| crystal | symmetry | case | functional | atomic volume [Å3/atom] | experiment |
|---|---|---|---|---|---|
| cubic Fe₄Co₃Ni | Im3̄m, #229 | under uniaxial strain of +2% in the [111] direction | PET-OMat-S (machine-learned potential) | 11.6 | - |
| fluorite-type cobalt disilicide | Fm3̄m, #225 | ε_biax = -2% in the (001) plane | PET-OMat-S (machine-learned potential) | 12.7 | unstrained CoSi2 (Fm-3m): volume 12.87 Å³/atom (diffraction) |